orthorhombic Sr<sub>2</sub>SnS<sub>4</sub> [Ama2] by DFT-HSE06 → calculated E<sub>g</sub> 3.61 eV
monoclinic CuV<sub>4</sub>O<sub>11</sub> [Cm] by r2SCAN+U → formation energy from the elements -2.09 eV per atom
CoSbS [P213] by DFT-HSE06 → calculated E<sub>g</sub> 1.40 eV; vs experiment: CoSbS (Pbca): band gap 0.62 eV (single crystal, 10 K, absorption edge in optical conductivity)
orthorhombic Tl<sub>2</sub>S<sub>3</sub> (dithallium trisulfide) [Cmc2<sub>1</sub>], (010) facet by r2SCAN+rVV10 → specific surface energy 0.26 J m-2
MnVTe3 [P-31c], (0001) surface by DFT-r2SCAN → specific surface energy 0.31 J m-2
Na10O3Cl4 [I4/mmm] by DFT-r2SCAN → bulk modulus B 34 GPa
TiV3 [Fm-3m], no spin by DFT-r2SCAN → density 5.90 g/cm3, cohesive energy per atom 4.58 eV per atom, density of states at the Fermi level 1.859 per eV per atom
MnSnO3 [R3c] by DFT-r2SCAN → rigidity modulus 80 GPa, Young modulus 209 GPa
α-LiGaO2 [R-3m] by derived from DFT (r2SCAN) → r2SCAN mean-field band gap underlying one-shot GW 4.88 eV
orthorhombic InAl<sub>2</sub>N<sub>3</sub> [Cmc2<sub>1</sub>] by DFT-HSE06 → formation energy from the elements -0.91 eV per atom
TaS [R-3m] by r2SCAN+rVV10 → bulk modulus B 64 GPa
wurtzite-derived magnesium germanium nitride by an optimally tuned hybrid (PBE-based, with a spin-orbit correction) → calculated lowest direct band gap minus fundamental band gap from the optimally tuned hybrid 0.00 eV
orthorhombic CsSmMnSe<sub>3</sub> [Cmcm] by r2SCAN+rVV10 → volume per atom 31.0 Å³/atom; vs experiment: volume 31.32 Å³/atom (153 K, diffraction)
orthorhombic Y<sub>2</sub>Rh<sub>3</sub>Al<sub>9</sub> [Cmcm] by PBEsol+DMFT at 600 K with a fixed double counting → magnetic-ion character at the poorer band edge in DMFT, set to 0 if gapless or if a wide band determines the gap 0.00 %
cubic Sb<sub>2</sub>O<sub>3</sub> (antimony sesquioxide) [Fd-3m] by DFT-HSE06 → calculated E<sub>g</sub> 4.14 eV; vs experiment: band gap 4.2 eV (senarmontite)
rhombohedral HgAl<sub>2</sub>Sb<sub>2</sub>O<sub>7</sub> (0001) [R32] by DFT-r2SCAN → specific surface energy 0.54 J m-2
tetragonal AgCuZnGeTe<sub>4</sub> [I-4] by r2SCAN+rVV10 → rigidity modulus 20 GPa, Young modulus 54 GPa
fingerite (Cu<sub>11</sub>V<sub>6</sub>O<sub>26</sub>) by r2SCAN+U → density 4.78 g/cm3, E<sub>compound</sub> − E<sub>competing</sub> phases 6 meV/atom; vs experiment: density 4.776 g/cm³ (fingerite, from X-ray cell)
BaSI [C2/m] by the RPA on formation and cohesion (on r2SCAN's orbitals) → cohesive energy in the random-phase approximation 3.78 eV per atom, formation energy in the random phase approximation -1.88 eV per atom
MnFeGa2 [P4/mmm], (100) surface by DFT-r2SCAN → specific surface energy 1.48 J m-2
Ti3MnB4 [Pm] by DFT-r2SCAN → formation energy from the elements -0.79 eV per atom
MgRuSn4 [I4/mcm] by r2SCAN+rVV10 → net magnetization 0.00 Bohr magnetons per atom
orthorhombic Ti<sub>2</sub>ZnGe<sub>3</sub> [Amm2] by DFT-r2SCAN → net magnetization 0.00 Bohr magnetons per atom
monoclinic MnAl<sub>5</sub> [C2/m] by DFT-r2SCAN → largest atomic magnetic moment 3.28 μ_B, saturation magnetization 0.00 T, abs(P(E<sub>F</sub>)) 0.00 %, lowest energy among non-FM spin configurations, referenced to FM -99 meV per magnetic atom